DFT results

Within PBE, AgAu3S2 [C2/m] is found to have a mass per unit volume of 9.155 g cm⁻³, an average nearest-neighbor distance of 2.381 Å, a lattice parameter a of 16.91 Å, a b-axis length of 4.481 Å, a unit-cell edge length c of 7.811 Å and a lattice angle β of the conventional cell of 110.8 degrees.

In₃NSb₂ [P3m1] was studied in LAK, where its mean density of states in a window of roughly ±0.2 eV centred on EF equals 0.196 states/eV per atom.

LaZn3C2 [P6/mmm] was studied in WC, where its formation energy equals 0.56 eV atom⁻¹.

When GaN (P63mc) is measured, the band gap is 3.5 eV (bulk). Within PBE0@PBE, wurtzite GaN is found to have a calculated lowest direct band-gap energy E_dir of 3.571 eV.

CsPbClI2 [Pmmm] was studied in RPBE+D3, where its electron band mass equals 0.75 m₀.

Within r2SCAN, Mg₃P₂ [P3̄m1] is found to have a Debye temperature from elastic constants of 448.8 K.

Within PBEsol, Ru₂SnPb₃O₉ [P4/mmm] (+1.5% biaxial strain in the (110) plane, other dimensions held) is found to have a net magnetization of 0.25 μB/atom.

Measurements on unstrained Fe (Im-3m) find a volume of 11.78 Å³/atom (diffraction). Within AM05, Fe [I4/mmm] (-3.6% biaxial strain in the (110) plane) is found to have an average volume per atom of 9.7 Å³ per atom.

As measured, unstrained W0.5Mo0.5S2 (alloy, P63/mmc) has a smallest direct gap of 1.86 eV (300 K, A exciton transition energy, exciton binding not added). Within HSE06, ordered W₀.₅Mo₀.₅S₂ [P6̄m2] (-2% biaxial strain in the (0001) plane) is found to have a calculated lowest direct band-gap energy E_dir of 2.426 eV.

AlGa₅Sb₆ [Pm] was studied in LDA (remark: doubtful: the gap is so narrow that the bands may be inverted), where its directionally averaged hole effective mass (harmonic mean) equals 0.049 m₀.

Within GFN1-xTB (tight binding), ordered Sn₀.₂₅Si₀.₇₅ [P4̄m2] (+1.5% uniaxial strain along [110]) (remark: without LO-TO splitting) is found to have a maximum zone-center phonon frequency (no LO-TO splitting) of 452 cm⁻¹.

ZnLi₆O₄ [P4₂/nmc] was studied in HSE06, where its calculated lowest direct band-gap energy E_dir equals 5.296 eV.

Experimentally, NbTe2 (C2/m) has a volume of 26.20 Å³/atom (diffraction). Within LDA, 1T-NbTe₂ [P3̄m1] is found to have an average volume per atom of 25.4 Å³ per atom.

Experimentally, SiO2 (P41212) has a volume of 14.27 Å³/atom (diffraction). Within PBEsol, low cristobalite (SiO₂) is found to have an average volume per atom of 14.6 Å³ per atom.

Bi₂SnTe₄ [I4̄m2] was studied in PBEsol, where its average volume per atom equals 34.4 Å³ per atom.

Within MACE-MPA-0 (machine-learned potential), In₂CS [P3m1] (+2% biaxial strain in the (0001) plane) is found to have an average volume per atom of 21.7 Å³ per atom.

Within AM05, MgPbHfTiO6 [F-43m] is found to have a formation energy of -2.54 eV atom⁻¹.

An isolated sheet of PbS was studied in PET-OMat-S (machine-learned potential) (remark: without LO-TO splitting), where its maximum zone-center phonon frequency (no LO-TO splitting) equals 263 cm⁻¹.

Ru₂Cu₃NaS₆ [C2/m] (+1.12% shear strain between [100] and [010]) was studied in PBE, where its calculated band gap equals 0.00 eV.

Within PBEsol, Zn₂CdMgTe₄ [P3m1] (remark: doubtful: it includes the strain energy of another functional's geometry) is found to have a formation energy of -0.46 eV atom⁻¹.

CdTiH3F3 [Pmmm] (-2.4% uniaxial strain along [010]) was studied in PBEsol, where its lattice parameter a equals 3.648 Å, its b-axis length equals 3.728 Å, its unit-cell edge length c equals 8.637 Å, its mass per unit volume equals 3.114 g cm⁻³, its average nearest-neighbor distance equals 1.835 Å and its minimum first-shell distance around Cd equals 1.824 Å.

SnCdS₂ [P4/nmm] was studied in rev-vdW-DF2, where its average volume per atom equals 24.2 Å³ per atom.

CuPt-ordered GaAs₀.₅Sb₀.₅ (-1% uniaxial strain along [1-100]) was studied in PBE, where its mean transverse strain ε_trans equals 0.234 %.

As measured, InN (F-43m) has a band gap of 0.61 eV (zincblende, direct). InN [F-43m] was studied in HSE06, where its calculated band gap equals 0.38 eV.

Mg2SSe [P-4m2] (+3.6% biaxial strain in the (001) plane) was studied in PBE, where its lowest zone-center optical phonon frequency (negative if imaginary) equals 111.6 cm⁻¹, its ε∞ (isotropic average) equals 4.385, its static refractive index n(0) averaged over directions equals 2.094 and its signed birefringence (nε − nω) equals -0.010.

Within PBEsol, GeSi5C5Sn [Pm] (-2% biaxial strain in the (001) plane) is found to have an average volume per atom of 12.1 Å³ per atom.

Within PET-OMat-S (machine-learned potential), AlBP₂ [P1] (Cm order) is found to have an average volume per atom of 16.0 Å³ per atom.

Experiment gives Ni (Fm-3m) at ambient pressure an ordered moment of 0.62 μB (for Ni, neutron scattering). hcp Ni (at 4.5 GPa) was studied in PBEsol, where its mean density of states in a window of roughly ±0.2 eV centred on EF equals 1.951 states/eV per atom, its mean Fermi speed equals 2.010 10⁵ m/s, its degree of spin polarisation around EF equals -82.76 % and its largest single-site spin moment (m_max) equals 0.649 μ_B.

ordered In₀.₆Sc₀.₄N [R3̄m] was studied in r2SCAN+rVV10, where its directionally averaged hole effective mass (harmonic mean) equals 0.429 m₀.

Within PBE+D3(BJ), ReTiS₃Se [P3m1] is found to have a net magnetization of 0.06 μB/atom.

Within r2SCAN, Sn₂Cu₂Th [P4/nmm] (-2% biaxial strain in the (001) plane) is found to have a lattice parameter a of 4.352 Å, a unit-cell edge length c of 10.78 Å, a mass per unit volume of 9.709 g cm⁻³, an average nearest-neighbor distance of 2.707 Å, a minimum first-shell distance around Th of 3.311 Å and a distance from Th to its farthest first-shell neighbor of 3.526 Å.

SnPt2S6 [P-31m] (-2% biaxial strain in the (0001) plane) was studied in LDA (remark: doubtful), where its electron band mass equals 0.63 m₀.